First-principles data

Co3PdSi4 (R3), at 12 GPa
functional: DFT (PBEsol)
electronic density of states near the Fermi level (within about 0.2 eV): 0.403 states/eV per atom

Hf3ZrS5Se3 (Pm, monoclinic)
functional: DFT-LDA
atomic volume: 21.5 A^3/atom

VWSi2 (vanadium tungsten silicide) (Pmmm, orthorhombic)
functional: PET-MAD-S 1.6 (machine-learned potential)
K_0: 197 GPa

Fe3SnGe (iron tin germanide) (R3m, rhombohedral), -2.25% biaxial strain in the (0001) plane
functional: r2SCAN meta-GGA
net spin moment: 1.36 μB/atom

Li2CdZnP2 (R3m)
functional: WC
calculated smallest direct gap: 0.932 eV

Ge4SSeTe2 (Pm, monoclinic)
functional: rev-vdW-DF2
hole conductivity effective mass (directional harmonic mean): 0.217 m_e

HfTi3AlN3 (hafnium titanium aluminum nitride) (P-3m1, trigonal), -0.5% uniaxial strain along [0001]
functional: DFT (PBE)
ΔE vs. the undeformed cell: 0.282 meV per atom
applied uniaxial stress (σ > 0 for tension): -1.534 GPa

InN (indium nitride) (F-43m, cubic)
functional: DFT (PBEsol)
atomic volume: 15.5 A^3/atom
observed: InN (P63mc): volume 15.39 Å³/atom (diffraction)

WO2 (tungsten oxide), two-dimensional (2D) nanosheet
functional: DFT (PBEsol)
electron affinity χ: 4.91 eV

alpha-Li3N
functional: GW (G0W0 from PBE)
calculated band gap E_g: 1.75 eV
observed: band gap 2.2 eV (300 K)

Pb3CdSn2S6 (lead cadmium tin sulfide) (Cmmm, orthorhombic), -1.5% biaxial strain in the (100) plane
functional: DFT (PBEsol)
remark: doubtful: the average over energy may be far from the value at the Fermi level itself, and can even change the other way
electronic density of states near the Fermi level (within about 0.4 eV): 0.062 states/eV per atom

monoclinic WO3 (P2_1/c, monoclinic), +1% uniaxial strain along [010]
functional: PET-MAD-S 1.6 (machine-learned potential)
remark: doubtful
atomic volume: 13.7 A^3/atom
observed: unstrained WO3 (P21/c): volume 13.24 Å³/atom (diffraction)

W2MoO9 (P4/mmm), at 3 GPa
functional: MACE-MPA-0 (machine-learned potential)
atomic volume: 14.1 A^3/atom

Hg4Se3S (P-43m, cubic), +2.4% biaxial strain in the (001) plane
functional: DFT (PBEsol)
ΔE vs. the undeformed cell: 3.615 meV per atom
avg. in-plane stress (+ = tension): 0.882 GPa

FeCu3Co4Mn4Ni4 (I4mm, tetragonal), at 5 GPa
functional: DFT (PBE)
electronic density of states near the Fermi level (within about 0.4 eV): 0.923 states/eV per atom
spin polarisation in the vicinity of the Fermi level: 8.54 %
largest atomic spin magnetic moment: 2.782 μB

BAs, two-dimensional (2D) nanosheet
functional: DFT (PBEsol)
ionisation energy: 4.96 eV